Calculated properties

With DFT (LDA), we obtain for KRhF6 (space group R-3) (+1% biaxial strain in the (10-10) plane) a net magnetic moment of 0.25 μB/atom.

With PET-OMat-S (machine-learned potential), we obtain for Au4Ag3In3Sn2 (space group R3m) a volume of 23.7 Å³/atom.

Measurements on unstrained MnS2 (Pa-3) find a density of 3.46 g/cm³. With rev-vdW-DF2, we obtain for manganese disulfide (MnS₂) (space group P3̄m1, no. 164) (+2.4% biaxial strain in the (0001) plane) a lattice constant a of 3.398 Å, a lattice constant c of 5.229 Å, a density of 3.782 g/cm³, a mean distance to the nearest neighbour of 2.341 Å, a shortest distance from S to its first shell of neighbours of 2.341 Å and a longest distance from S to its first shell of neighbours of 2.341 Å.

Calculations on Nb₃GeO₆ (space group P6₃22, no. 182) (on the lattice of Nb3SnO6) with DFT-r2SCAN yield a mean distance to the nearest neighbour of 2.146 Å and a mean distance from the Ge site to its 6 nearest neighbours of 2.493 Å.

Calculations on SrCu₃Ge₄O₁₂ (space group Im3̄, no. 204) (+1% biaxial strain in the (001) plane) with DFT-HSE06 yield a theoretical band gap of 3.56 eV.

With DFT-HSE06, we obtain for CoPdAuAgSn4 (space group Cm) a density of states within about 0.2 eV of the Fermi level of 0.366 states/eV per atom.

With DFT-r2SCAN, we obtain for ZrTa2Fe3 (space group P4/mmm) (no spin) a density of states within about 0.4 eV of the Fermi level of 0.912 states/eV per atom and an energy relative to the ferromagnetic start of 249.1 meV per Fe atom.

Calculations on ZnSi2O5 (space group C2/c) with MACE-MPA-0 (machine-learned potential) yield a volume of 10.2 Å³/atom.

With DFT-PBEsol, we obtain for Au₄MnS₄ (space group I4̄2m, no. 121) a volume of 20.4 Å³/atom.

Calculations on Rh₇Al (space group Fm3̄m, no. 225) (-0.75% biaxial strain in the (001) plane) with DFT (LDA) yield a density of states within about 0.2 eV of the Fermi level of 0.983 states/eV per atom.

Calculations on ordered SnMgSe₀.₅Te₁.₅ (space group P3m1, no. 156) with DFT-HSE06 yield a theoretical band gap of 0.51 eV.

Calculations on CrRuFeAl (space group F4̄3m, no. 216) with LAK yield a formation energy of -0.01 eV/atom.

With DFT-HSE06, we obtain for Pb₂ZnS₃ (space group I4/mmm, no. 139) a theoretical band gap of 0.98 eV.

With MACE-MPA-0 (machine-learned potential), we obtain for La₂RuAlO₆ (space group R3̄, no. 148) a bulk modulus of 175 GPa.

Calculations on TaCo₄Ti₅ (space group P4/mmm, no. 123) with SevenNet-0 (machine-learned potential) (remark: doubtful: it relaxed to a cell whose proportions differ from the given one's by over 8%) yield an elastic constant C44 of 36.01 GPa, a Poisson's ratio (Hill average) of 0.430, a longitudinal speed of sound in a polycrystal of 5.294 km/s, a transverse speed of sound in a polycrystal of 1.849 km/s and an elastic Debye temperature of 258.9 K.

Experiment gives unstrained TiB (Pnma) a volume of 10.67 Å³/atom (diffraction). With DFT-r2SCAN, we obtain for titanium monoboride (TiB) (space group Pnma, no. 62) (+2.4% biaxial strain in the (010) plane) a volume of 11.0 Å³/atom.